First-principles data

Experimentally, Ga2O3 (beta (monoclinic), C2/m) has a = 12.214, b = 3.037, c = 5.798 Å (on the paper's own axes). Experimentally, unstrained Ga2O3 (β, C2/m) has a density of 5.88 g/cm³ (X-ray density). Calculations on beta-Ga2O3 (C2/m) (+2% biaxial strain in the (001) plane) with DFT (PBE) yield a unit-cell parameter a of 12.72 angstrom, a lattice constant b of 3.149 angstrom, a c-axis lattice parameter of 5.829 angstrom, a D_calc of 5.497 g/cc, a ⟨d_NN⟩ of 1.899 angstrom and a minimum distance from Ga to its nearest neighbors of 1.863 angstrom.
Calculations on SnGeSi (#25) (uniaxially strained by +0.75% along [001]) with r2SCAN meta-GGA yield a unit-cell parameter a of 4.130 angstrom, a lattice constant b of 4.161 angstrom, a c-axis lattice parameter of 17.89 angstrom, a D_calc of 4.741 g/cc, a ⟨d_NN⟩ of 2.515 angstrom and a minimum distance from Si to its nearest neighbors of 2.427 angstrom.
Calculations on BiSbSeTe2 (#44) with DFT (PBE) yield a unit-cell parameter a of 4.444 angstrom, a lattice constant b of 6.288 angstrom, a c-axis lattice parameter of 22.48 angstrom, a D_calc of 7.031 g/cc and a ⟨d_NN⟩ of 3.067 angstrom.
Calculations on AlVAs2I2 (Cm) (-1.5% uniaxial strain along [010]) with PBE+D3(BJ) yield a unit-cell parameter a of 15.06 angstrom, a lattice constant b of 3.636 angstrom, a c-axis lattice parameter of 6.041 angstrom, a D_calc of 5.189 g/cc, a ⟨d_NN⟩ of 2.560 angstrom and a minimum distance from As to its nearest neighbors of 2.438 angstrom.